When a sheet of WMoSe4 (Cc) (1 layer) is calculated with PBE+D3(BJ), the ionization potential is 5.17 eV.
When a (11-20)-oriented rhombohedral Hg2Zn3S4Se surface (R3m) (7.9 Å film) is calculated with PBEsol+D3, the ionization potential is 5.90 eV.
We ran r2SCAN+D3(BJ) on an ultrathin sheet of monoclinic InTeI (P21/c) (1 layer) and found that its ionization potential is 6.40 eV.
When a sheet of 2H-WTe2 (P63/mmc) (4 layers) is calculated with revPBE, the ionization potential is 4.41 eV.
We ran rev-vdW-DF2 on an ultrathin sheet of 2H-WS2 (P63/mmc) (4 layers) and found that its ionization potential is 5.38 eV. In the lab, WS2 (R3m) shows an ionisation energy of 5.74 eV (film, 1 layer).
We ran r2SCAN on the (100) surface of LiSiNO (Pca21) (10.5 Å film) and found that its ionization potential is 6.18 eV.
We ran LDA on a (100)-oriented orthorhombic HInO2 surface (Pmn21) (4.9 Å film) and found that its ionization potential is 6.34 eV.
When an ultrathin sheet of monoclinic Sn2SSe3 (Pc) (2 layers) is calculated with TPSS (remark: doubtful), the ionization potential is 6.08 eV.
When the (100) surface of Cd2ZnTe3 (I-4m2) (9.0 Å film) is calculated with LDA+U, the ionization potential is 5.43 eV.
We ran PBEsol on a (111)-oriented α-Sn surface (Fd-3m) (7.6 Å film, hydrogen-capped) and found that its ionization potential is 4.67 eV.
When a slab model of the (11-20) surface of GeTe (about 8 Å thick) is calculated with r2SCAN+rVV10, the ionization potential is 4.94 eV.
When a (010)-oriented orthorhombic SrCl2 surface (Pnnm) (16.6 Å film) is calculated with r2SCAN+D3(BJ), the ionization potential is 7.88 eV.
When the (11-20) surface of NaNbO3 (R3c) (8.2 Å film) is calculated with PBE0@PBE, the ionization potential is 8.73 eV.
We ran HSE06@PBE on a (10-10)-oriented wurtzite ZnO surface (5.6 Å film) and found that its ionization potential is 7.37 eV. In the lab, it shows an ionisation energy of 7.82 eV ((10-10) face).
When the (110) surface of Na2PtH6 (Fm-3m) (7.7 Å film) is calculated with TPSS, the ionization potential is 6.40 eV.
When a slab model of the (110) surface of BN (about 8 Å thick) is calculated with PBEsol, the ionization potential is 6.63 eV.
When a (11-20)-oriented trigonal In3P2Sb surface (P3m1) (8.7 Å film) is calculated with PBE, the ionization potential is 4.92 eV.
We ran LDA on a (100)-oriented orthorhombic Ge5Si surface (Imm2) (6.1 Å film, hydrogen-capped) and found that its ionization potential is 4.30 eV.
When a (0001) film of Al2O3 (about 11 Å thick) is calculated with PBE, the ionization potential is 6.57 eV.
We ran HSE06 on a (110)-oriented tetragonal CuTlSe2 surface (I-42d) (4.1 Å film) and found that its ionization potential is 5.39 eV.
When a (11-20)-oriented rhombohedral Pb5S2Se2Te surface (R-3m) (4.3 Å film) is calculated with HSE03, the ionization potential is 5.00 eV.
When a (11-20)-oriented rhombohedral HgZnSeTe surface (R3m) (6.6 Å film) is calculated with PBE+D4, the ionization potential is 5.18 eV.
We ran PBE+D3 on a (11-20)-oriented trigonal CdZnS2 surface (P3m1) (7.9 Å film) and found that its ionization potential is 6.11 eV.
When a sheet of ZrSSe (P3m1) (3 layers) is calculated with HSE06@PBE (remark: doubtful: the k-mesh, or the interpolation on it, may be too coarse), the ionization potential is 6.08 eV.
When a (100)-oriented monoclinic MgSiO3 surface (C2/m) (10.3 Å film) is calculated with PBE, the ionization potential is 6.46 eV.
When a (110)-oriented tetragonal BaSrO2 surface (P4/mmm) (8.2 Å film) is calculated with PBE+rVV10L, the ionization potential is 3.11 eV.
We ran rev-vdW-DF2 on an ultrathin sheet of monoclinic Sn2SSe (P21/m) (2 layers) and found that its ionization potential is 4.57 eV.
When the (11-20) surface of InAlPSb (P3m1) (6.4 Å film) is calculated with PBEsol, the ionization potential is 5.00 eV.
We ran HSE06@PBE on an ultrathin sheet of monoclinic InGa5Se4S2 (Cm) (2 layers) (remark: doubtful) and found that its ionization potential is 6.00 eV.
When a (11-20)-oriented rhombohedral MgZnO2 surface (R3m) (4.9 Å film) is calculated with PBE, the ionization potential is 5.54 eV.
When a (001)-oriented α-cristobalite GeO2 surface (10.8 Å film) is calculated with SCAN, the ionization potential is 8.35 eV.
When an ultrathin sheet of SnSiS2Se2 is calculated with r2SCAN (remark: doubtful), the ionization potential is 6.32 eV.